[r²SCAN+rVV10] Ti2AlN (10-12) (space group P63/mmc): specific surface energy = 2.5 J/m2
[r²SCAN] Cs2Li3InS4 (space group Ibam): volumetric mass density = 3.50 g cm⁻³, E_compound − E_competing phases = -38 meV per atom, cohesive energy of the solid = 3.44 eV per atom
[r²SCAN] SiSb (space group P63/mmc): ΔEf = 0.1 eV per atom
[HSE] γ-CuI (space group F-43m): computed bandgap energy = 2.7 eV; vs lab value: band gap 2.95 eV (sphalerite, 298 K, direct)
[HSE] CdCl2 (space group C2/m): computed minimum direct energy gap = 4.47 eV; vs lab value: CdCl2 (R-3m): band gap 6.4 eV (single crystal, near-normal-incidence reflectance)
[r²SCAN+rVV10] Rb2TeF6 (space group Fm-3m): V/N = 18 A^3/atom
[GGA-PBE] MnP-type molybdenum monoarsenide: computed bandgap energy = 0.0 eV
[HSE] YInSe2 (space group R-3m): computed minimum direct energy gap = 2.06 eV
[VASP (PBEsol)] GaAs + 40% GaP (dopants: Be 10^18/cm³ and N 10^18/cm³, growth conditions: 600 °C and anion share 0.7) (remark: an upper limit): log10 of the solubility limit in cm⁻³ = 10.00
[r²SCAN, with faces that a learned potential relaxed and DFT didn't] VW6Mo2As (space group P4/nmm): formation energy of a 5 nm nanoparticle from MLIP-relaxed slabs (no DFT relaxation) = 0.160 eV per atom
[HSE] LiAuF6 (lithium hexafluoroaurate) (space group R-3): computed minimum direct energy gap = 4.31 eV
[VASP (PBEsol)] Cu2O grown at 450 °C (anion share 0.5) with K at a doping level of 10^17 cm⁻³ (remark: an upper limit): log₁₀ of the concentration of compensating charges in cm⁻³ = 12
[HSE] Ca2YF7 (space group C2): computed minimum direct energy gap = 9.42 eV
[r²SCAN] Cu2InAlO4 (space group C2/c): net magnetic moment μ = 0.0 μB/atom
[r²SCAN+rVV10] Pb2TeO5 (10-1) (space group C2/c): specific surface energy = 0.7 J/m2
[r²SCAN+D4] WSeS (tungsten sulfoselenide) (space group P-3m1): net magnetic moment μ = 0.0 μB/atom
[r²SCAN] OsPt3B (space group R-3m): V/N = 13 A^3/atom
[r²SCAN] ZrTa2WC4 (space group Cmmm): volumetric mass density = 12.59 g cm⁻³, E_compound − E_competing phases = 86 meV per atom, cohesive energy of the solid = 8.08 eV per atom, Fermi-level density of states = 0.30 per eV per atom
[r²SCAN] YPd2Ga (101) (space group Pnma): E_vac − EF = 3.1 eV
[r²SCAN+rVV10] rock-salt yttrium monoxide (111): specific surface energy = 1.0 J/m2
[RPBE] Pt3Sn/Pt(111) under −0.7% strain at 100 °C: d-band centroid = -2.36 eV, energy of the most favorable exchange with the second layer = 0.43 eV
[DD-r²SCANH with spin-orbit coupling] wurtzite AlAs (space group P63mc): smallest vertical gap relative to the band gap Eg, both from DD-r2SCANH = 0.21 eV
[r²SCAN] periclase (magnesium oxide): activation energy for hole hopping = 0.00 eV
[r²SCAN+rVV10] BaTlGeH (10-12) (space group P3m1) (remark: may be polar): specific surface energy = 0.8 J/m2
[HSE] half-Heusler YNiSb: computed bandgap energy = 0.4 eV
[VASP (PBEsol)] 4H-SiC crystal grown in hydrogen (10^−1 bar, 1725 °C, anion share 0.9) with Al incorporated at 10^20.5 cm⁻³ (remark: hydrogen from H2 or its compound with the anion, whichever gives it the lower chemical potential): log₁₀(p/cm⁻³) = 20.50, log₁₀ of the concentration of compensating charges in cm⁻³ = 17.23, solute supersaturation Δμ = 0.226 eV
[PBEsol interface line-up with HSE06 oxide band edges] HfN metal gate on 1.8 nm of HfO2 over 0.7 nm of SiO2 with 1 zirconium atom(s) in the capping plane and with 3 oxygen-plane and 4 contact-plane sites vacant: EWF = 3.94 eV
[r²SCAN+rVV10] CrTiO5 (space group P-1): ΔEf = -2.4 eV per atom
[r²SCAN+rVV10] CsSiN2H (space group Cmcm): volumetric mass density = 3.88 g cm⁻³, E_compound − E_competing phases = 33 meV per atom, cohesive energy of the solid = 4.31 eV per atom, Fermi-level density of states = 0.08 per eV per atom
[GGA-PBE] Lu2C (space group R-3m): volumetric mass density = 9.67 g cm⁻³, E_compound − E_competing phases = -93 meV per atom, cohesive energy of the solid = 5.75 eV per atom, Fermi-level density of states = 0.61 per eV per atom
[r²SCAN+rVV10] PbSn2O6 (space group P42/mnm): V/N = 13 A^3/atom
[r²SCAN+rVV10] RbCu2Si (space group P63/mmc), (0001) surface: specific surface energy = 0.5 J/m2